DFT results

ordered ScPt$_{5}$Sb$_{0.5}$As$_{0.5}$ (space group I4/mmm, No. 139); r²SCAN; mean atomic volume 17 Å³ per atom
Al$_{6}$PAs$_{5}$ (space group C2, No. 5); MACE-MPA-0 (machine-learned potential); mean atomic volume 23 Å³ per atom
Al$_{2}$NiCo$_{5}$Nb$_{4}$ (space group Amm2, No. 38); r2SCAN+rVV10; mean atomic volume 13 Å³ per atom
PtS (space group Fm$\bar{3}$m, No. 225); GGA-PBEsol; mean atomic volume 15 Å³ per atom; vs observed: PtS (P42/mmc): volume 18.36 Å³/atom (diffraction)
ordered Hf$_{2}$Zr$_{0.25}$Ti$_{0.75}$N (space group C2/m, No. 12); PET-MAD-S 1.6 (machine-learned potential); mean atomic volume 16 Å³ per atom
ZnO2 (space group Pa-3); HSE; mean atomic volume 10 Å³ per atom
AuSr$_{2}$N (space group R3m, No. 160); GGA-PBEsol; mean atomic volume 23 Å³ per atom; vs observed: AuSr2N (Cmcm): volume 23.61 Å³/atom (diffraction)
ordered Mg$_{0.25}$Hg$_{0.75}$Se$_{0.25}$Te$_{0.75}$ (space group Pmm2, No. 25); GGA-PBEsol; mean atomic volume 33 Å³ per atom
Ba4MnCuSi6 (space group Fmm2); HSE (remark: not the ground state); mean atomic volume 26 Å³ per atom
OsNaOCl$_{4}$ (space group C2/m, No. 12); r2SCAN+D3(BJ); mean atomic volume 21 Å³ per atom
MnCr$_{2}$V (space group F$\bar{4}$3m, No. 216); r²SCAN (remark: doubtful); mean atomic volume 13 Å³ per atom
Ga4Al2PSb5 (space group Cm); r²SCAN; mean atomic volume 28 Å³ per atom